At the DFT-r2SCAN level, YNbO2(TeO3)2 (space group Cmce) shows a formation energy of -2.27 eV per atom. According to DFT-r2SCAN, enstatite (magnesium metasilicate) has a formation energy of -3.07 eV per atom. Experimentally, it has a formation enthalpy of -1546.8 kJ/mol (enstatite (orthorhombic), 298.15 K). At the DFT-r2SCAN level, β′-AgZn (space group Pm-3m) shows a formation energy of -0.03 eV per atom. Measurements on it find a formation enthalpy of -13 kJ/mol. At the DFT-r2SCAN level, Aurivillius-phase calcium bismuth tantalate (space group #36) shows a formation energy of -2.61 eV per atom. According to DFT-r2SCAN, LaYbO3 (space group Pnma) has a formation energy of -3.58 eV per atom. At the r2SCAN+rVV10 level, Ag3NbTe2Se2 (space group Cmm2) shows a formation energy of -0.35 eV per atom. According to DFT-r2SCAN, Cr3Pt (space group Pm-3n) has a formation energy of -0.15 eV per atom. At the DFT-r2SCAN level, Ba2Zn2O2TeSe (space group #156) shows a formation energy of -1.90 eV per atom. At the DFT-r2SCAN level, ullmannite-type PdSbS shows a formation energy of -0.45 eV per atom. According to r2SCAN+rVV10, SrAu2S2 (strontium gold sulfide) (space group #141) has a formation energy of -1.02 eV per atom. At the r2SCAN+U level, K2Co3V2O8(OH)2 (space group #12) shows a formation energy of -1.88 eV per atom. According to DFT-r2SCAN, Sr4RhNbO8 (space group Cmmm) has a formation energy of -2.79 eV per atom. At the DFT-r2SCAN level, Ca6MnN5 (space group P63/mcm) shows a formation energy of -1.02 eV per atom. According to DFT-r2SCAN, BiCuO3 (bismuth copper oxide) (space group #62) has a formation energy of -0.96 eV per atom. According to r2SCAN+U, kieserite-type CoSeO4·H2O has a formation energy of -1.07 eV per atom. According to DFT-r2SCAN, SmBi2O4I (space group P4/mmm) has a formation energy of -2.07 eV per atom. At the DFT-r2SCAN level, ordered Mg0.5Zn0.5Se0.5S0.5 (space group #160) shows a formation energy of -1.24 eV per atom. According to r2SCAN+U, double perovskite Ca2FeReO6 has a formation energy of -2.49 eV per atom. According to r2SCAN+rVV10, ordered Mg0.5Cd0.5SnP2 (space group #82) has a formation energy of -0.28 eV per atom. At the DFT-r2SCAN level, BaPb2IF5 (space group P4/nmm) shows a formation energy of -2.84 eV per atom. According to DFT-r2SCAN, BaGa2SiS6 (space group P1) has a formation energy of -1.23 eV per atom. According to DFT-r2SCAN, SrInF5 (strontium indium fluoride) (space group #15) has a formation energy of -3.40 eV per atom. At the r2SCAN+U level, Ba2La2Mn4O11 (barium lanthanum manganese oxide) (space group #65) shows a formation energy of -2.82 eV per atom. According to r2SCAN+rVV10, GeAs4Se8 (space group #216) has a formation energy of -0.13 eV per atom.